Simulation summary

[r²SCAN] Al₅N₃PSb (space group R3m, no. 160): atomic volume = 15 Å3/atom
[HSE06] Hf2CoCu3Al2 (space group P3m1), -0.8% uniaxial strain along [11-20]: atomic volume = 15 Å3/atom
[r2SCAN+rVV10] NbSe₂ (space group Pa3̄, no. 205): atomic volume = 22 Å3/atom; vs experiment: NbSe2 (P-6m2): volume 21.56 Å³/atom (diffraction)
[r²SCAN] RbCrVCl6 (space group P-31c), +1% biaxial strain in the (0001) plane: atomic volume = 28 Å3/atom
[SevenNet-l3i5 (machine-learned potential)] Hg₂Mn₂STe₃ (space group R3m, no. 160) (remark: not the ground state): atomic volume = 31 Å3/atom
[PBEsol] NiCu₂Co₃ (space group C2/m, no. 12): atomic volume = 11 Å3/atom
[r²SCAN] Bi₃Ca₇O₂ (space group I4/mmm, no. 139): atomic volume = 25 Å3/atom
[PBEsol] In₂Cu₂Rh₄BC (space group I4/mmm, no. 139): atomic volume = 13 Å3/atom
[SevenNet-l3i5 (machine-learned potential)] VCoO₄ (space group P2/c, no. 13): atomic volume = 9 Å3/atom
[PET-OMat-S (machine-learned potential)] CsRbNa2Cd2O4 (space group C2), -1.2% biaxial strain in the (001) plane: atomic volume = 19 Å3/atom
[PET-OMat-S+D3(BJ) (machine-learned potential)] CTe₂ (space group P4₂/mnm, no. 136): atomic volume = 34 Å3/atom
[rVV10] C4H12Si (space group Pnma): atomic volume = 9 Å3/atom